Formula; Symmetry; System; Method; Remark; Result; experiment
Pb1 Ti3; P6_3/mmc; -; r2SCAN; -; density of states within about 0.2 eV of the Fermi energy 1.108 states/eV per atom; -
GeSSe; -; Ta substituting for Ge (next to 2 S and 4 Se) in a sheet, 1 in 16; PBE; -; electron work function 5.66 eV; -
beta-PtI2(001) surface; -; 10.2 Å thick; PBEsol; -; "mean nearest-neighbour distance 2.597 angstrom; distance between the top and bottom atomic planes of the slab 10.13 angstrom; shortest nearest-neighbor distance 2.578 angstrom"; -
Al2 La1 O6 Y1; R32; Sr_{Y} defect, 1-in-4 replacement; PBEsol; -; "theoretical widest band gap in the vicinity of the Fermi level 4.478 eV; theoretical HOMO-LUMO gap 0.000 eV"; -
anatase-type ZrO2(001) surface; -; 8.1 Å thick; HSE06@PBE; -; CBM depth below vacuum 1.96 eV; ZrO2 (phase not stated): electron affinity 2.4 eV
MgZnO2; P3m1; neutral Zn vacancy, 36-atom cell; PBE; -; "total spin moment per cell 2 μ_B; maximum atom-resolved spin moment 0.265 μ_B"; -
Al1 O3 Sc1; C2/m; -; TPSS; doubtful: it includes the strain energy of another functional's geometry; ΔEf -3.28 eV atom⁻¹; -
Ge2 Pb1 S1 Se3 Sn1; Cm; -; rVV10; -; V/N 26.5 A^3/atom; -
Bi2 In1 S6 Sb1; Cm; sheet, 1 monolayer; PBE+D3; -; theoretical bandgap 1.36 eV; -
TaNiSi; F-43m; (110) surface, 7.9 Å film; PET-OMat-S (machine-learned potential); -; surface formation energy 1.75 J m⁻²; -
ferroelectric LiNbO3; R3c; neutral V_{Li} defect, simulation box of 40 atoms; PBE; -; "mean radial displacement of the defect's first coordination shell (positive outward) 0.114 angstrom; maximum displacement of a host atom from its unrelaxed position 0.151 angstrom"; -
β-Sn3N4; P63/m; (0001) surface, 3.4 Å film; HSE06; -; ionization energy 6.82 eV; Sn3N4 (Fd-3m): ionisation energy 5.9 eV (film)
K2BiAsSnS6; P3; -; HSE06@PBE; -; theoretical bandgap 2.14 eV; -
Li1 Ni1 O2(001) surface; I4_1/amd; 6.2 Å thick; r2SCAN; -; density of states within about 0.2 eV of the Fermi energy 0.493 states/eV per atom; -
sinoite (Si2N2O); -; -; PBEsol; doubtful: it includes the strain energy of another functional's geometry; ΔEf -1.77 eV atom⁻¹; formation enthalpy -888 kJ/mol, or -1.84 eV/atom (powder, 298.15 K, Knudsen-cell mass spectrometry)
Cd1 Sb2 Sn1; R3m; -; PBE; -; ΔEf 0.00 eV atom⁻¹; -
Mn1 Nb1; -; (010) film, approx. thickness: 11 Å, orientation: {110} (parent cubic basis), substitution: Cr for outermost Mn; PBE; -; "density of states within about 0.2 eV of the Fermi energy 1.075 states/eV per atom; degree of spin polarisation around EF 14.39 %; maximum atom-resolved spin moment 1.706 μ_B"; -
Al1 B1 N2(11-20) surface; P3m1; 10.0 Å thick; r2SCAN+rVV10; doubtful: it includes the strain energy of another functional's geometry; surface formation energy 1.30 J m⁻²; -
Sn1 Te4 Zr1; P-3m1; Nb_{Sn} defect, 1-in-4 replacement; PBE+D3(BJ); -; ΔE_sub -0.53 eV; -
Ba2 La1 O6 Ta1; C2/m; Ag_{Ba} defect, 1-in-8 replacement; PBE; -; "total spin moment per cell 1 μ_B; maximum atom-resolved spin moment 0.318 μ_B"; -
Mg3 P2(11-20) surface; P-3m1; 12.4 Å thick; SevenNet-0 (machine-learned potential); -; surface formation energy 0.80 J m⁻²; -
Li5NCl2; R-3m; Si substituting for N, 1 in 4; MACE-MPA-0 (machine-learned potential); -; ΔE_sub 3.15 eV; -
ordered Hf0.5Ti0.5Si2(010) surface; Amm2; 7.2 Å thick; PBE; -; density of states within about 0.2 eV of the Fermi energy 0.704 states/eV per atom; -
Br2 Cl6 Li6 V1; Fm-3m; -; r2SCAN; -; "maximum atom-resolved spin moment 2.648 μ_B; mixing enthalpy with respect to Fm-3m Li6VCl8 and Fm-3m Li6VBr8 12.00 meV atom⁻¹"; -
chalcopyrite MgSiAs2; I-42d; neutral V_{As} defect, simulation box of 32 atoms; PBEsol; doubtful; "total spin moment per cell 0.390 μ_B; maximum atom-resolved spin moment 0.029 μ_B"; -
Al1 B2 N3(100) surface; I-4m2; 8.2 Å thick; PBE+D3(BJ); -; CBM depth below vacuum 3.86 eV; -
O3 Ti1 Zn1(010) surface; Pna2_1; 7.6 Å thick; rigid-ion Morse (force field); doubtful; surface formation energy 1.78 J m⁻²; -
Co7 Fe9; Pm-3m; Mn_{Fe} defect (next to 8 Fe), Mn doping level: 11.1%; PBEsol; -; "length of lattice vector a 5.625 angstrom; average distance from the dopant site to its 8 nearest neighbors 2.437 angstrom; relative change in volume per atom -0.049 %"; -
Nb1 O5 Ta1; Pmc2_1; -; PBEsol; -; V/N 17.3 A^3/atom; -
zincblende BN(110) surface; -; 7.7 Å thick; MACE-MPA-0 (machine-learned potential); -; surface formation energy 2.85 J m⁻²; -
Mo4Se3Te5; Cm; neutral Te vacancy (site 3 of 5), 24-atom cell, from the pure elements; LDA; doubtful: it includes the strain energy of another functional's geometry; E_f 3.31 eV; -
ordered Al0.5Ga0.5P0.5As0.5; I2_12_12_1; -; r2SCAN+D3(BJ); doubtful: it includes the strain energy of another functional's geometry; ΔEf -0.56 eV atom⁻¹; -